Calculated properties

1. Sc3ZnO (P6_3/m, #176): MACE-MPA-0 (machine-learned potential) volume per atom 16.8 Å³/atom
2. BeZnSnPbBi4 (I-4): DFT (LDA) computed bandgap 0.00 eV
3. NiAs-type NbS (P63/mmc): DFT-PBEsol (remark: without LO-TO splitting) ω_max(Γ) 399 cm^-1
4. Li3CeBi2 (P-3m1, #164), (10-10) biaxial strain, ε = +0.75%: WC maximum spin magnetic moment on a single atom 0.958 μ_B
5. Zr3TaN4 (Pmm2, #25): vdW-DF-C09 volume per atom 11.5 Å³/atom
6. ZnTe (P4_2/mnm, #136): DFT (r2SCAN) (remark: without LO-TO splitting) ω_max(Γ) 192 cm^-1; vs measured: ZnTe (zinc blende, F-43m): highest zone-centre phonon = 177 cm⁻¹ (single crystal, 300 K, off-resonance Raman)
7. HfWPt4 (Pmmm, #47): PET-OMat-S (machine-learned potential) (remark: without LO-TO splitting) ω_max(Γ) 175 cm^-1
8. KGaGeSeS3 (P1): DFT (r2SCAN) (remark: without LO-TO splitting) ω_max(Γ) 384 cm^-1
9. BaCdBO3F (P-6): r²SCAN+D3(BJ)-ATM static dielectric constant 13.4
10. IrAl3 (P2/c): DFT-PBEsol electrical resistivity at 300 K 20.5 uOhm cm
11. SrCaZrPbO6 (R3, #146), +1.6% uniaxial deformation along [1-100], cell otherwise fixed: evGW0@PBEsol computed bandgap 3.68 eV
12. Sb2S3 (P21/c): r²SCAN+D3(BJ) volume per atom 26.1 Å³/atom; vs measured: Sb2S3 (Pnma): volume = 24.38 Å³/atom (293 K, diffraction)